mercuric sulfate (F-43m), under an applied pressure of 4 GPa by PBE → cell parameter a 8.322 Å, mass density 3.418 g/cm^3, mean nearest-neighbour (NN) spacing 1.578 Å, min. Hg–1NN distance 2.138 Å, largest Hg–ligand distance in the first coordination shell 2.138 Å, volumetric strain -6.315 %; vs measured: HgSO4 (Pmn21) at ambient pressure: density 6.5 g/cm³
Ga3As2Sb (Imm2), -1% biaxial strain in the (100) plane by PBEsol → cell parameter a 4.156 Å, lattice constant b 12.24 Å, c-axis length 5.761 Å, mass density 5.447 g/cm^3, mean nearest-neighbour (NN) spacing 2.475 Å, min. Sb–1NN distance 2.598 Å
Ge<sub>2</sub>ScSbTe<sub>5</sub> (R3m) by rev-vdW-DF2 → atomic volume 30.0 Å^3/atom
B1 tantalum carbide by r2SCAN → ΔE<sub>f</sub> -0.74 eV per atom; vs measured: formation enthalpy -146.5 kJ/mol (298 K)
PtRh<sub>3</sub>CuAl<sub>3</sub> (P4mm) by PET-OMat-S (machine-learned potential) → atomic volume 13.6 Å^3/atom
InGaAlSb<sub>3</sub> (Cm) by LDA → directional harmonic mean hole mass ⟨1/m<sub>h</sub>*⟩⁻¹ 0.070 m_0
Sr<sub>2</sub>BiTaO<sub>6</sub> (Pmm2) by PBEsol → electron band mass 2.48 m_0
NbHg (Pmma), same cell size and shape as NbRh by PBEsol → DOS within ~0.2 eV of E<sub>F</sub> 0.737 states/eV per atom, avg. Fermi velocity v<sub>F</sub> 3.728 10⁵ m/s
YCI, nanosheet, uniaxially strained in-plane by +4.5%, normal to a shortest lattice vector by revPBE → work function φ 4.38 eV
W<sub>2</sub>TiVO<sub>8</sub> (Immm), (001) biaxial strain, ε = +2.4% by r2SCAN (remark: not the ground state) → computed VBM–CBM gap 0.00 eV
Sc<sub>2</sub>Ti<sub>2</sub>O<sub>7</sub> (C2/m), (010) biaxial strain, ε = -0.75% by PBE (remark: doubtful) → electron band mass 2.89 m_0
HfMnGe (P-62m), +1.5% [0001] uniaxial strain by PBEsol (remark: doubtful) → net magnetization 0.67 Bohr magnetons per atom
Ti<sub>2</sub>Se<sub>3</sub>S<sub>3</sub>, nanosheet by PBE (remark: without LO-TO splitting) → maximum zone-center phonon frequency (no LO-TO splitting) 543 1/cm
2H-molybdenum ditelluride (P6<sub>3</sub>/mmc), under an applied pressure of 1 GPa by LDA → Hill-averaged shear modulus G<sub>H</sub> 37.89 GPa, isotropic Young's modulus in the Voigt–Reuss–Hill (VRH) scheme 91.94 GPa, second-order elastic constant C<sub>11</sub> 145.0 GPa, second-order elastic constant C<sub>12</sub> 39.96 GPa, second-order elastic constant C<sub>13</sub> 20.13 GPa
Ca<sub>4</sub>Cr<sub>2</sub>O<sub>7</sub> (Cmce) by PBE+U → cell parameter a 12.59 Å, lattice constant b 5.379 Å, c-axis length 9.951 Å
LaTiTaNbO₈ (P2) by r2SCAN → ΔE<sub>f</sub> -3.25 eV per atom
ScGa3Al2N6 (Cm), -0.75% uniaxial strain along [100] by PBE → largest Ga–ligand distance in the first coordination shell 2.013 Å, ⟨ε<sub>⊥</sub>⟩ 0.197 %
monoclinic Ru₂WNbO₈ (P2/m), under biaxial strain of +1.6% in the (100) plane, other dimensions fixed by PBE (remark: doubtful) → elastic strain energy 7.884 meV atom⁻¹
Ag<sub>3</sub>Cu<sub>3</sub>Sn<sub>2</sub> (Pm) by PBE → atomic volume 17.1 Å^3/atom
Nb<sub>2</sub>O<sub>2</sub>F<sub>3</sub> (C2/c) by PBE → atomic volume 13.1 Å^3/atom; vs measured: volume 12.79 Å³/atom (296 K, diffraction)
CdI2-type platinum diselenide by rev-vdW-DF2 → atomic volume 21.2 Å^3/atom; vs measured: volume 20.18 Å³/atom (diffraction)
CdZnCl4, sheet, +0.5% biaxial strain in its plane by PET-OMat-S (machine-learned potential) → lowest zone-center optical phonon frequency (negative if imaginary) 52.17 1/cm
Ba<sub>3</sub>ZrTi<sub>2</sub>O<sub>9</sub> (Pmm2), -1.6% [010] uniaxial strain by PBEsol (remark: doubtful) → directional harmonic mean hole mass ⟨1/m<sub>h</sub>*⟩⁻¹ 1.301 m_0
4H-SiC (P63mc), -0.8% biaxial strain in the (11-20) plane by GFN1-xTB (tight binding) → electron band mass 0.54 m_0; vs measured: unstrained SiC (4H, P63mc): electron mass 0.36 m_e (conductivity)